Within HSE06, Ga2Pd3Ba (P6/mmm, No. 191) is found to have a mean density of states in a window of roughly ±0.2 eV centred on EF of 0.301 states/eV per atom, a G_Hill of 38.11 GPa, an isotropic Young's modulus in the Voigt–Reuss–Hill (VRH) scheme of 100.7 GPa, a second-order elastic constant C11 of 130.3 GPa, a second-order elastic constant C12 of 53.20 GPa and a second-order elastic constant C13 of 81.76 GPa. Within rMS-RPBEl, Ta3N (P-6m2, No. 187) is found to have a formation enthalpy of -0.32 eV/atom. Within r2SCAN, CoSr3O6 (C2/m, No. 12) is found to have a net spin moment of 0.30 μ_B/atom. Within PBEsol, W2InScN6 (Pm, No. 6) ((100)-plane biaxial strain: -1%) (remark: without LO-TO splitting) is found to have a maximum zone-center phonon frequency (no LO-TO splitting) of 962 cm^-1. Sn7GeAs8Se8 (P2, No. 3) (at 3 GPa) was studied in r²SCAN+D3(BJ), where its mean atomic volume equals 26.1 Å³ per atom. Within HSE06, WZ indium phosphide (uniaxially strained by -2.4% along [11-20], zero transverse strain) is found to have a theoretical bandgap of 1.46 eV. Experimentally, InP (P63mc) has a band gap of 1.42 eV (nanostructure, 300 K, photoluminescence). GaNaAs (C2/m, No. 12) ((001)-plane biaxial strain: -3%) was studied in HSE06, where its minimum optical phonon frequency ω_min at the Γ point (imaginary modes negative) equals 79.65 cm^-1. ZnLaAsO (R-3m, No. 166) was studied in BLYP, where its directionally averaged hole effective mass (harmonic mean) equals 0.362 mₑ. Cd3ZnSSeTe2 (Cm, No. 8) was studied in MACE-MPA-0 (machine-learned potential), where its bulk modulus B0 equals 42 GPa. Within r2SCAN, AlSc3N (Cmmm, No. 65) is found to have a formation enthalpy of -1.14 eV/atom. Within PBEsol, digallium pentatelluride (I4/m, No. 87) (uniaxially strained by +2.25% along [100], zero transverse strain) (remark: without LO-TO splitting) is found to have a maximum zone-center phonon frequency (no LO-TO splitting) of 230 cm^-1. Within vdW-DF2, Rb2Na2Mg3ZnAs4 (Fmm2) is found to have a formation enthalpy of -0.64 eV/atom. BeMg4Se3Te2 (Imm2) was studied in PBEsol, where its formation enthalpy equals -0.91 eV/atom. AlGa2N2As (Cm, No. 8) was studied in PBEsol, where its crystal density equals 5.292 g/cc, its average nearest-neighbor distance ⟨dNN⟩ equals 2.015 angstrom, its unit-cell parameter a equals 11.37 angstrom, its unit-cell parameter b equals 3.395 angstrom, its c equals 4.804 angstrom and its angle β between the conventional lattice vectors a and c equals 114.2 deg. Al3CuFe2 (P4/mmm, No. 123) was studied in PBEsol, where its theoretical bandgap equals 0.00 eV. Within PBEsol, ordered Ga0.5Al0.5P (Pmc21, No. 26) (remark: without LO-TO splitting) is found to have a maximum zone-center phonon frequency (no LO-TO splitting) of 434 cm^-1. TaSr2NO3 (Cmcm, No. 63) was studied in MACE-MPA-0 (machine-learned potential), where its formation enthalpy equals -2.65 eV/atom. Within vdW-DF2, PdSn2 (Fm-3m) is found to have a formation enthalpy of -0.22 eV/atom. Experiment gives PdSn2 (I41/acd) a formation enthalpy of -150 kJ/mol (at 300 K, by direct drop calorimetry). Within HSE06, Pt5AlP (P4/mmm, No. 123) (remark: without LO-TO splitting) is found to have a maximum zone-center phonon frequency (no LO-TO splitting) of 359 cm^-1. AlIn5P4As2 (P3m1, No. 156) ((0001)-plane biaxial strain: +0.8%) was studied in GW (G₀W₀@HSE06), where its theoretical min. direct gap equals 1.385 eV. Within HSE06, HfLu2MgO6 (R3, No. 146) (remark: doubtful) is found to have a directionally averaged hole effective mass (harmonic mean) of 1.246 mₑ. Within optB86b-vdW, Ba4PO (P2/m) is found to have a theoretical bandgap of 0.00 eV. Within PBEsol, Ga3InP2Sb2 (Amm2, No. 38) is found to have a G_Hill of 33.15 GPa, an isotropic Young's modulus in the Voigt–Reuss–Hill (VRH) scheme of 84.06 GPa, a νH of 0.268, a Vickers hardness HV from an empirical formula of 5.006 GPa, a longitudinal sound velocity vl (polycrystalline) of 4.515 km/s and a vt (polycrystal) of 2.543 km/s. Al2GaInSb4 (Amm2, No. 38) was studied in DD-RSH-CAM, where its theoretical bandgap equals 0.76 eV. AlGaIn2P3Sb (Cm, No. 8) ((001)-plane biaxial strain: -2%) was studied in HSE06, where its minimum optical phonon frequency ω_min at the Γ point (imaginary modes negative) equals 60.47 cm^-1. Ag2B (P-3m1, No. 164) was studied in r2SCAN, where its formation enthalpy equals 0.25 eV/atom. Within HSE06, PdLaP (I41md, No. 109) is found to have a formation enthalpy of -1.50 eV/atom. Hf2TiS3Se3 (R3) was studied in vdW-DF3-opt2, where its mean atomic volume equals 22.3 Å³ per atom. RuV5 (Cmmm, No. 65) ((100)-plane biaxial strain: +0.75%) was studied in r2SCAN, where its minimum optical phonon frequency ω_min at the Γ point (imaginary modes negative) equals 210.8 cm^-1. HgCd3S2Se2 (R3m) was studied in HSE06, where its theoretical bandgap equals 0.00 eV. Within MACE-MPA-0 (machine-learned potential), RhNaKRbH6 (P3m1, No. 156) is found to have a mean atomic volume of 17.0 Å³ per atom. Within PET-OMAD-S (machine-learned potential), ordered W0.5Mo0.5Ru (Cmmm, No. 65) is found to have a mean atomic volume of 14.4 Å³ per atom.